Computed values

HSE06@PBE predicts that Ta3SbO10 (Pmm2) has a theoretical smallest direct gap of 3.233 eV.
PBE+D3 predicts that Mg3Bi2S2Cl8 (C2/m) has a theoretical smallest direct gap of 2.079 eV.
HSE06@PBE gives Cs2Pb2F3I3 (Pmm2) a theoretical smallest direct gap of 3.451 eV.
PBEsol gives GaAl7As4Sb4 (Cm) (+3% biaxial strain in the (100) plane) a theoretical smallest direct gap of 0.248 eV.
r2SCAN gives tetragonal PbTiO3 (P4mm) a theoretical smallest direct gap of 2.582 eV.
PBE0 predicts that BaSrTi2O6 (P4/mmm) has a theoretical smallest direct gap of 4.225 eV. When BaSrTi2O6 (alloy, Pm-3m) is measured, the smallest direct gap is 3.96 eV (film, optical transmittance).
PBE0 predicts that ordered Sb2S0.5Te2.5 (Pm) (+3% [001] uniaxial strain) has a theoretical smallest direct gap of 1.184 eV.
HSE06 predicts that BaSrZr2O6 (Imm2) has a theoretical smallest direct gap of 5.200 eV.
LDA predicts that Sc2Al3BN6 (P3m1) has a theoretical smallest direct gap of 2.384 eV.
optB88-vdW predicts that W2Mo2S3Te5 (Pm) (-3.6% biaxial strain in (001), no Poisson relaxation) (remark: doubtful: the gap is so narrow that the bands may be crossed or inverted) has a theoretical smallest direct gap of 0.546 eV.
HSE06@PBE gives ilmenite NaSbO3 (under biaxial strain of +1.2% in the (0001) plane) a theoretical smallest direct gap of 4.258 eV. Experiment gives unstrained NaSbO3 (ilmenite, R-3) a band gap of 3.6 eV.
GW (G₀W₀@PBE) predicts that antifluorite Na2S (Fm-3m) (under biaxial strain of -0.8% in the (001) plane) has a theoretical smallest direct gap of 4.206 eV.
r2SCAN predicts that In3AlPAs3 (P3m1) has a theoretical smallest direct gap of 0.715 eV.
HSE06@PBE predicts that Ga2AlSb3 (Imm2) (-1% uniaxial strain along [100]) (remark: doubtful: the k-mesh, or the interpolation on it, may be too coarse) has a theoretical smallest direct gap of 1.201 eV.
HSE06@PBE gives SrCaH4 (Pmn21) (on the lattice of BaCaH4) a theoretical smallest direct gap of 4.833 eV.
HSE06@PBE predicts that AlB3N4 (Imm2) (at 3 GPa) has a theoretical smallest direct gap of 4.630 eV.
LAK predicts that ordered Mo0.5W0.5O3 (P4mm) has a theoretical smallest direct gap of 0.595 eV.
B3LYP gives Y2TaNbO8 (C2) a theoretical smallest direct gap of 5.800 eV.
B3LYP gives h-BN (P63/mmc) (+2.4% uniaxial strain along [11-20]) a theoretical smallest direct gap of 5.132 eV. Experiment gives BN (hexagonal (h-BN), P63/mmc) a smallest direct gap of 6.45 eV (film, doped, 300 K, photocurrent excitation spectroscopy).
r2SCAN predicts that monoclinic NiP2 (C2/c) (remark: doubtful) has a theoretical smallest direct gap of 0.622 eV. As measured, it has a band gap of 0.5 eV (monoclinic, polycrystal, thermal gap, extrapolated to 0 K, resistivity versus temperature).
PBE+D3(BJ) predicts that LiF2H (R-3m) (+2% biaxial strain in (0001), no Poisson relaxation) has a theoretical smallest direct gap of 8.244 eV.
PBEsol predicts that Li2TaNbO6 (R-3) (uniaxially strained by +1% along [11-20], zero transverse strain) has a theoretical smallest direct gap of 2.936 eV.
HSE06@PBE gives AgInSTe (I2_12_12_1) (-2.25% [010] uniaxial strain) a theoretical smallest direct gap of 0.963 eV.
GW (G₀W₀@PBEsol) gives Sc2InGaO6 (P-3m1) a theoretical smallest direct gap of 3.220 eV.
WC gives Ba4InNbO8 (C2/m) (at 3 GPa) a theoretical smallest direct gap of 2.886 eV.
non-SCC DFTB (tight binding) gives ST12 C a theoretical smallest direct gap of 7.947 eV. In experiments on C (diamond), the smallest direct gap is 7.3 eV (E0' transition).
rVV10 gives c-BP a theoretical smallest direct gap of 3.452 eV. In the lab, BP (F-43m) shows a smallest direct gap of 4.25 eV (film, photo- and electroreflectance).
PBE0@PBE predicts that SrPbHf2O6 (Pmm2) (under biaxial strain of +3% in the (001) plane) has a theoretical smallest direct gap of 5.133 eV.
HSE06@PBE predicts that NaBaZrBiO6 (F-43m) (+1% biaxial strain in (001), no Poisson relaxation) has a theoretical smallest direct gap of 2.958 eV.
GFN1-xTB (tight binding) gives SnSi5Ge6 (Cm) (+2.4% [100] uniaxial strain) a theoretical smallest direct gap of 0.445 eV.
GW (G₀W₀@PBE) gives vacancy-ordered double perovskite Rb2TiCl6 (Fm-3m) (at the lattice parameters of K2TiCl6) a theoretical smallest direct gap of 4.672 eV.
GW (G₀W₀@PBE) predicts that LaYO3 (P3m1) (+2.4% biaxial strain in the (0001) plane, other dimensions held) has a theoretical smallest direct gap of 6.113 eV.